optB88-vdW run on rutile-type CoF2 finished: bulk modulus B = 111 GPa [expt.: bulk modulus 102 GPa]
rVV10 run on GaN finished: average volume per atom = 12 A^3/atom [expt.: volume 11.52 Å³/atom (diffraction)]
r²SCAN+D4 run on CdIn2S4 in Fd-3m finished: formation energy per atom = -0.8 eV/atom
B3LYP run on beta-Na2S2 finished: computed band gap = 2.6 eV
GGA-PBE run on L21 Ni2MnIn finished: formation energy per atom = -0.1 eV/atom [expt.: formation enthalpy -98 kJ/mol (give or take 0.021, by direct reaction calorimetry)]
LDA run on TaCl3 in C2/m finished: computed band gap = 0.0 eV
AM05 run on RbBiGeS4 in P21/c, #14 finished: average volume per atom = 28 A^3/atom [expt.: volume 27.41 Å³/atom (153 K, diffraction)]
LDA run on α-ThC2 in C2/c finished: formation energy per atom = -0.2 eV/atom [expt.: formation enthalpy -117.2 kJ/mol, or -0.4049 eV/atom (monoclinic, 298 K)]
GGA-PBEsol run on Bi4Si3O12 in I-43d, #220 finished: lattice constant a = 10.281 angstrom [expt.: a = 10.294 Å (eulytite)]
HSEsol run on TlTaS3 in Pnma, #62 finished: computed direct band gap = 0.91 eV [expt.: optical gap 0.78 eV (at an unstated temperature)]
BEEF-vdW run on tetragonal LiLuF4 finished: bulk modulus B = 79 GPa [expt.: bulk modulus 85 GPa (scheelite, 298 K, Birch-Murnaghan fit, synchrotron powder XRD)]
GGA-PBEsol run on La3Ni in Pnma, #62 finished: lattice constant a = 7.015 angstrom, cell length b = 9.993 angstrom, c-axis lattice parameter = 6.455 angstrom
r²SCAN run on CeVO4 in I41/amd, #141 finished: spin magnetic moment of Ce = 0.86 Bohr magnetons
PBE0 run on barite-type BaCrO4 finished: formation energy per atom = -2.3 eV/atom [expt.: formation enthalpy -1428 kJ/mol (298 K)]
BLYP run on β-LiAl finished: formation energy per atom = -0.3 eV/atom [expt.: formation enthalpy -13 kcal/mol (298 K)]
RPBE, Reuss's bound, as under hydrostatic pressure run on BaMgF4 in Cmc21, #36 finished: bulk modulus B = 48 GPa [expt.: bulk modulus 60.65 GPa (orthorhombic, 293 K, adiabatic, Hill average of single-crystal constants, ultrasonic pulse)]